Simulation summary

Al5W [P6322], Sn-for-Al substitution (SnAl) (site 1 of 3), 1 out of 30; PET-OMat-S (machine-learned potential); substitutional energy: 1.45 eV
RuB2 [Pmmn]; GGA-PBEsol; B0: 304 GPa; vs observed: bulk modulus 281 GPa (X-ray diffraction under pressure)